DFT results

Crystal	Space group	Case	experiment	Functional	Remark	Mean atomic volume [Å³ per atom]
FeSnPb	Ima2, no. 46	antiferromagnetic order between adjacent (110) planes	-	HSE	doubtful: the cell isn't fully relaxed	22.7
Ti2NbVO8	P2/m, no. 10	biaxially strained by +0.5% in the (001) plane	-	r²SCAN	-	10.8
In3Ga2P4As	I-4m2, no. 119	at 6 gigapascals	-	GGA-PBEsol	-	22.0
Co2PtFe8	C2/m	-	-	GGA-PBEsol	-	11.6
BaMg2LaFe	P4/mmm, no. 123	biaxially strained by -1% in the (001) plane	-	r²SCAN	-	27.9
Ca2PdCuP2	P-6m2	+1% biaxial strain in the (0001) plane	-	PET-OMAD-S (machine-learned potential)	-	18.9
KYbS2	P63/mmc, no. 194	-	KYbS2 (R-3m): volume = 24.70 Å³/atom (301 K, diffraction)	GGA-PBEsol	-	24.1
Pb2HgSnS4	Pmm2, no. 25	-	-	SCAN	-	24.7
ZrTi3Ni4In2Sb2	C2	-	-	HSE	-	17.5
monoclinic violet tungsten oxide	-	-	volume = 13.16 Å³/atom (diffraction)	GGA-PBEsol	-	13.2
Co3Ni2	P-3m1	-	-	GGA-PBEsol	-	10.4
Cu3AuZn	C2/c, no. 15	-	-	GGA-PBEsol	-	12.9